Computed values

1. rock-salt LiCl(110) surface, 3.6 Å film: DFT-PBEsol theoretical energy band gap 5.26 eV [lab value: bulk LiCl (Fm-3m): band gap 9.4 eV]